First-principles data

Ba₃Cu₄Sb₄ (C2/m) (under 4 GPa) was studied in r2SCAN meta-GGA, where its electronic density of states near the Fermi level (within about 0.4 eV) equals 0.210 states/eV per atom. VSi₂C₃ (Cmc2₁) (Cmc21 configuration, 56% heteroatomic pairs) was studied in optB86b-vdW, where its electronic density of states near the Fermi level (within about 0.4 eV) equals 0.420 states/eV per atom, its spin polarization near the Fermi level equals 71.04 % and its largest local magnetic moment (spin contribution) equals 0.913 Bohr magnetons. Experiment gives VAu4 (I4/m) an ordered moment of 1 μB (for V, pulsed-field magnetization). Within DFT-LDA, VAu₄ (I4/m) (moments aligned in the same direction) is found to have an electronic density of states near the Fermi level (within about 0.4 eV) of 0.823 states/eV per atom, a spin polarization near the Fermi level of 66.54 % and a largest local magnetic moment (spin contribution) of 1.415 Bohr magnetons. CrRh₃ (Pm3̄m) (moments aligned in the same direction) was studied in GGA-PBEsol, where its electronic density of states near the Fermi level (within about 0.4 eV) equals 0.986 states/eV per atom, its spin polarization near the Fermi level equals 33.70 % and its largest local magnetic moment (spin contribution) equals 1.629 Bohr magnetons. Within LAK, ScTiRu₆B (P4₂/mmc) is found to have an electronic density of states near the Fermi level (within about 0.4 eV) of 1.038 states/eV per atom. TiCo₂Ge (P4/mmm) was studied in SOGGA, where its electronic density of states near the Fermi level (within about 0.4 eV) equals 0.936 states/eV per atom. Sc₂MnAgC (P4/mmm) (under +2.25% shear between [001] and [110]) was studied in MVS, where its electronic density of states near the Fermi level (within about 0.4 eV) equals 0.491 states/eV per atom and its largest local magnetic moment (spin contribution) equals 3.536 Bohr magnetons. TaNbSe (P4mm) (P4mm configuration, 54% heteroatomic pairs) was studied in mTASK, where its electronic density of states near the Fermi level (within about 0.4 eV) equals 0.477 states/eV per atom.